compound  space group  system  experiment  method  remark  result
Nb2Ta2CN  P3m1, #156  (11-20)-plane biaxial strain: +1%  -  PBEsol  -  mean density of states in a window of roughly ±0.2 eV centred on EF 0.383 states/eV per atom; E_strain 4.211 meV atom⁻¹; average in-plane stress (σxx + σyy)/2 (tensile > 0) 4.920 GPa
1T-MnSe2  -  -  -  vdW-DF-cx  -  frequency of the lowest Γ-point optical mode (negative values denote imaginary frequencies) 141.8 cm⁻¹
Ga2Mg2S5  P-3m1, #164  -  -  PET-OMAD-S+D3(BJ) (machine-learned potential)  -  E_f -1.2 eV atom⁻¹
InB2P2Sb  P3m1, #156  -  -  PET-MAD-S 1.6 (machine-learned potential)  -  C44 51.10 GPa; Voigt-Reuss-Hill Poisson ratio ν_VRH 0.240; Vickers hardness (empirical model) 8.620 GPa; polycrystalline longitudinal elastic wave velocity vl 5.839 km/s; transverse elastic wave velocity in the polycrystal 3.416 km/s; Debye temperature from elastic constants 429.4 K
PdTiGe  P-62m, #189  uniaxial strain ∥ [11-20]: +1%  unstrained PdTiGe (P-62m): volume 15.52 Å³/atom (293 K, diffraction)  PBEsol  -  volume 15 Å³/atom
AlNi2Zr2Sb  I-42d, #122  -  -  LDA  -  computed bandgap 0.5 eV
Pd5Fe  P-62m, #189  -  -  HSE06  without LO-TO splitting  maximum zone-center phonon frequency (no LO-TO splitting) 220 cm⁻¹
BeMgGe2P4  I-4, #82  (001)-plane biaxial strain: -3.6%  -  r2SCAN  -  out-of-plane strain normal to (001) 3.148 %
NbRb2SeCl5  I4mm, #107  at a pressure of 2 GPa  -  PBEsol  doubtful  mean high-frequency relative permittivity 4.357; long-wavelength index of refraction (isotropic average) 2.087
ScBi2O4F  C2/m, #12  keeping the Bi2TlO4F lattice  -  rev-vdW-DF2  -  computed bandgap 2.3 eV
Pt5Ta  Cmmm, #65  -  -  r2SCAN  without LO-TO splitting  maximum zone-center phonon frequency (no LO-TO splitting) 178 cm⁻¹
Co3Al  I4/mmm  -  -  HSEsol  -  computed bandgap 0.0 eV
MoSi2-type PdTi2  I4/mmm, #139  uniaxial strain ∥ [100]: -1.5%  unstrained PdTi2 (I4/mmm): volume 16.00 Å³/atom (diffraction)  MS1  -  volume 16 Å³/atom
AlB2-type VB2  P6/mmm, #191  -  -  PBEsol  without LO-TO splitting  maximum zone-center phonon frequency (no LO-TO splitting) 945 cm⁻¹
In2Ge2Ga2Te3Se3  Amm2, #38  -  -  PET-MAD-S 1.6 (machine-learned potential)  -  E_f -0.3 eV atom⁻¹
Ca4AsPF2  Pmm2, #25  -  -  r2SCAN  doubtful  mean high-frequency relative permittivity 5.647; long-wavelength index of refraction (isotropic average) 2.376